DFT results

With LDA, we obtain for CoB (space group Pnma) a density of states within about 0.2 eV of the Fermi level of 0.178 states/eV per atom and an energy relative to the Cmcm structure of -28.06 meV/atom.
Calculations on wurtzite InN (space group P6$_{3}$mc) with r²SCAN+rVV10+SOC yield a volume of 15.4 Å³ per atom. In the lab, it shows a volume of 15.39 Å³/atom (diffraction).
With r²SCAN-L, we obtain for IrTi$_{5}$ (space group Cmmm) a density of states within about 0.2 eV of the Fermi level of 1.351 states/eV per atom.
Calculations on NiSiZr (space group P6$_{3}$mc) with r²SCAN yield a density of states within about 0.2 eV of the Fermi level of 0.240 states/eV per atom, a Drude plasma energy (mean over directions) of 1.714 eV, a Drude plasma energy (in the basal plane) of 1.890 eV, a Drude plasma energy (along c) of 1.294 eV, a resistivity times mean free path, ρλ (mean over directions) of 52.65 10⁻¹⁶ Ω m² and a resistivity times mean free path, ρλ (in the basal plane) of 50.62 10⁻¹⁶ Ω m².
With PBEsol, we obtain for Al$_{2}$As$_{3}$Ga$_{3}$N$_{2}$ (space group R3m) (constrained to the Ga$_{3}$Al$_{2}$N$_{2}$P$_{3}$ lattice) (remark: without LO-TO splitting) a top optical phonon of 721 cm⁻¹.
With PBEsol, we obtain for Pb$_{2}$Se$_{6}$Sn$_{3}$Zn (space group C2/m) a bulk modulus of 43 GPa.
With rev-vdW-DF2, we obtain for AsLi$_{3}$SSe$_{3}$ (space group Cm) (remark: without LO-TO splitting) a top optical phonon of 424 cm⁻¹.
Calculations on MoO$_{6}$TiV$_{2}$ (space group R3) (+1.2% biaxial strain parallel to (11-20)) with HSE06 (remark: doubtful) yield a calculated band gap of 1.21 eV.
Calculations on Al$_{2}$AsIn$_{3}$Sb$_{4}$ (space group R3m) with PBEsol yield a lowest optical phonon at the zone centre (negative if imaginary) of 26.80 cm⁻¹.
Calculations on CuInO$_{3}$Sr$_{2}$Te (space group P4/nmm) with HISS+SOC yield a calculated smallest direct gap of 1.367 eV and a hole mass (harmonic mean over directions) of 0.436 m_e.
Calculations on GaTi$_{5}$ (space group Cmmm) ([001] axis strained uniaxially by +3%) with SevenNet-0 (machine-learned potential) (remark: doubtful: it relaxed to a cell whose proportions differ from the given one's by over 8%) yield a lowest optical phonon at the zone centre (negative if imaginary) of 76.91 cm⁻¹.
Calculations on ReRuRhGe (space group F-43m) with HSE12 yield a volume of 14.0 Å³ per atom.
With MACE-MPA-0 (machine-learned potential), we obtain for HHf$_{3}$Sn (space group Pm-3m) a lowest optical phonon at the zone centre (negative if imaginary) of 119.0 cm⁻¹.
Calculations on CaGe$_{2}$PdRh (space group I-4m2) with LAK yield a density of states within about 0.2 eV of the Fermi level of 0.542 states/eV per atom.
With r²SCAN, we obtain for PtS$_{2}$Se$_{2}$Ti (space group C2/m) (remark: doubtful: the gap is so narrow that the bands may be inverted) a hole mass (harmonic mean over directions) of 0.202 m_e.
With LDA, we obtain for BaCCsFO$_{3}$ (space group P-6m2) (remark: doubtful) a hole mass (harmonic mean over directions) of 4.489 m_e.